klockmannite CuSe [P63/mmc]
functional: DFT (r2SCAN)
formation energy: -0.2 eV per atom
lab value: formation enthalpy = -39.6 kJ/mol (at 298 K, by calorimetry)

diamond cubic Si
functional: LDA (VWN)
remark: doubtful: it includes the strain energy of another functional's geometry
energy difference ΔE with respect to the Cmcm phase: -99.37 meV per atom

W2Re [Fmmm], +2% biaxial strain in the (001) plane
functional: DFT-PBEsol
mean atomic volume: 16 Å³ per atom

TiNbN2 [P4/mmm, No. 123], under uniaxial strain of +0.5% in the [110] direction
functional: PET-MAD-S 1.6 (machine-learned potential)
strain energy E_s: 0.383 meV per atom
uniaxial stress (tension positive): 2.434 GPa